DFT results

| compound | space group | case | expt. | theory | remark | result |
|---|---|---|---|---|---|---|
| ScMnAsO | P4/nmm | +1% biaxial strain in the (001) plane, other dimensions held | - | r2SCAN | - | magnetic moment per atom 0.97 μ_B/atom |
| Ta₂Hf₃VC₃ | P3m1 | - | - | PET-OMAD-S (machine-learned potential) | - | B0 172 GPa |
| ordered MgGe₀.₅Si₀.₅As₂ | I4̄2m | - | - | r2SCAN | - | theoretical density 3.892 g/cm³; nearest-neighbor distance averaged over all atoms 2.443 Å; unit-cell edge length a 5.608 Å; c-axis length 12.18 Å; average of the 4 shortest interatomic distances from the Mg site 2.572 Å |
| BaTiN2 | P4/nmm | on the lattice of BaHfN2 | - | HSE06 | - | calculated energy gap 1.82 eV |
| NaPVO₄ | I4̄ | on the lattice of NaBVO4 | - | r2SCAN | doubtful: the run may have ended in a false, metastable or unconverged electronic or spin state | density of states N(E) averaged over approximately EF ± 0.2 eV 0.595 states/eV per atom; spin polarisation near the Fermi level 100 % |
| Hg2MgSeTe2 | Imm2 | at 3 GPa | - | r2SCAN | - | volume 30.5 A^3/atom |
| Ti₃VC₂ | R3̄m | on the lattice of Ti3TaC2 | - | HSE06 | - | density of states N(E) averaged over approximately EF ± 0.4 eV 0.509 states/eV per atom |
| ScBiO₃ | Cc | +3% biaxial strain in the (001) plane, other dimensions held | - | PBEsol | - | lowest ω_opt(Γ) (< 0 if imaginary) 38.13 cm-1 |
| MoZrCrRu | P4mm | - | - | r2SCAN | - | volume 15.5 A^3/atom |
| Ca₂SnSe₃ | P3̄m1 | - | - | PET-OMat-S (machine-learned potential) | - | volume 27.3 A^3/atom |
| ordered In₀.₅Ga₀.₅BN₂ | I4̄2m | - | - | r2SCAN | - | lowest ω_opt(Γ) (< 0 if imaginary) 209.9 cm-1; Tr(κL)/3 at 300 K 27.47 W/(m·K); lattice thermal conductivity perpendicular to the c axis at 300 K 27.04 W/(m·K); phonon thermal conductivity along the c-axis at 300 K 28.32 W/(m·K); directionally averaged lattice thermal conductivity at 300 K without isotope scattering 27.80 W/(m·K) |
| PtCuGa2 | I-4m2 | - | - | RPA@r2SCAN | - | formation energy from the elements -0.37 eV per atom |
| Sc3Zn2Ga | P-3m1 | - | - | r2SCAN | - | c-axis resistivity–mean free path product 16.05 10⁻¹⁶ Ω m² |
| Zr2SnS6 | C2/m | - | - | rVV10 | - | volume 23.5 A^3/atom |
| ZrPdSn | P6₃/mmc | - | - | PET-OMAD-S (machine-learned potential) | - | Hill shear modulus 53.82 GPa; polycrystalline Young's modulus (Hill) 141.1 GPa; ΔE (vs. F4̄3m phase) 76.76 meV per atom; VRH Poisson's ratio 0.311; longitudinal sound velocity vl (polycrystalline) 4.571 km/s; transverse elastic wave velocity in the polycrystal 2.393 km/s |
| Ag₂O | P4₂/mnm | - | Ag2O (Pn-3m): formation enthalpy -30.6 kJ/mol (298 K) | r2SCAN+D3(BJ)-ATM | - | formation energy from the elements -0.05 eV per atom |
| MgHfZn₄ | P6/mmm | - | - | r2SCAN | - | formation energy from the elements -0.23 eV per atom |
| ordered InP₀.₈Sb₀.₂ | Cm | +2% uniaxial strain along [100] | - | PBEsol | without LO-TO splitting | highest-frequency Γ mode without LO–TO splitting 319 cm-1 |
| Ag₄Ta₂AsPO₁₂ | P1 | - | - | PBEsol | - | average electron effective mass 0.61 mₑ |
| high-temperature hexagonal BaAl₂O₄ | - | +0.75% uniaxial strain along [1-100] | unstrained BaAl2O4 (P63): band gap 5.8 eV (approximate) | r2SCAN | - | calculated minimum direct band gap 4.678 eV |
| wurtzite InAs | P63mc | -0.8% uniaxial strain along [0001] | InAs (wurtzite, P63mc): band gap 0.48 eV (nanostructure, 10 K, polarized photocurrent spectroscopy) | SCAN0 | - | calculated energy gap 1.38 eV |
| L12 Pt₃Sn | Pm3̄m | +1% biaxial strain in the (111) plane, other dimensions held | - | r2SCAN | without LO-TO splitting | highest-frequency Γ mode without LO–TO splitting 162 cm-1 |
| Ta₅MoN₆ | Imm2 | - | - | PET-MAD-S 1.6 (machine-learned potential) | - | Hill shear modulus 176.2 GPa; polycrystalline Young's modulus (Hill) 439.5 GPa; VRH Poisson's ratio 0.247; longitudinal sound velocity vl (polycrystalline) 6.284 km/s; transverse elastic wave velocity in the polycrystal 3.643 km/s; θD from elastic constants 536.3 K |
| Mn₃Co₄Ru₂Bi₃ | Imm2 | - | - | MACE-MPA-0 (machine-learned potential) | - | formation energy from the elements 0.24 eV per atom |
| MnAuGa | P63/mmc | - | - | PBEsol | - | lowest ω_opt(Γ) (< 0 if imaginary) 58.57 cm-1 |
| TeS2 | P-3m1 | +1.5% biaxial strain in the (0001) plane | - | HSE06+D3(BJ) | - | calculated minimum direct band gap 0.743 eV |
| ordered Mg₀.₅Zn₁.₅Ni | P6/mmm | - | - | HSE06 | - | volume 14.5 A^3/atom |
| Ca₂CdSO₆ | R3̄ | - | - | HSE06 | without LO-TO splitting | highest-frequency Γ mode without LO–TO splitting 800 cm-1 |
| Heusler MnCo₂Si | - | +1.5% biaxial strain in the (110) plane | unstrained MnCo2Si (Fm-3m): volume 11.09 Å³/atom (diffraction) | PBEsol | - | volume 11.0 A^3/atom |
| ordered Cd₀.₂₅Hg₀.₅Zn₀.₂₅Te | Pm | - | - | HISS | - | volume 33.0 A^3/atom |
| Al₃N₂Sb | P3m1 | - | - | HSE06 | - | formation energy from the elements -0.78 eV per atom |
| ordered SrS₀.₂₅Se₀.₇₅ | P4/mmm | - | - | LDA | - | formation energy from the elements -2.16 eV per atom |